Simulation summary

- ZrS2, 2D sheet, uniaxially strained in-plane by +4.8%, normal to a shortest lattice vector, remaining dimensions unchanged: HSE06@PBE computed band gap 2.22 eV
- SrCaSn2O6 [Fm-3m]: HSE06@PBE computed band gap 3.33 eV
- Ga2AlN3 [P3m1]: GLLB-SC computed band gap 3.84 eV [experimental value: Ga2AlN3 (alloy, P63mc): band gap 4.09 eV (film, photoluminescence peak)]
- TiSi2C3 [P3m1], -3% equibiaxial strain in (0001): GLLB-SC computed band gap 1.65 eV
- spinel ZnGa2O4 [Fd-3m]: HSE06@PBE computed band gap 3.96 eV
- SnAsSe3, 2D sheet, uniaxial ΔL/L0 = +4.8% along the in-plane direction orthogonal to a shortest lattice vector: HSE03 (remark: doubtful: the k-points may have missed a band edge, or a crossing of bands) computed band gap 1.01 eV
- Sn4PbGe3 [Pm]: PBE+D3(BJ) computed band gap 0.00 eV
- MgCdZnO3 [P3m1], uniaxial ε_[0001] = +4.5%, ε⊥ = 0: HSE06@PBE computed band gap 1.80 eV
- BiSbSeTe2, 2D sheet: PBE computed band gap 0.72 eV
- Ba2SbVO6 [P4/mmm], non-spin-polarized: PBE computed band gap 0.00 eV
- Ru4C3Si [R3]: r2SCAN computed band gap 0.00 eV
- BaCaSn2O6 [P4/mmm]: PBEsol computed band gap 1.27 eV
- PtCuAl4 [Cmmm]: WC computed band gap 0.00 eV
- CdHgTe2 [P3m1], +1.5% equibiaxial strain in (0001): HSE06 computed band gap 0.29 eV
- PbSiO3 [Pm-3m], +1.6% equibiaxial strain in (111): PBE+D3(BJ) computed band gap 1.05 eV
- In3P2As [I-4m2]: LDA computed band gap 0.26 eV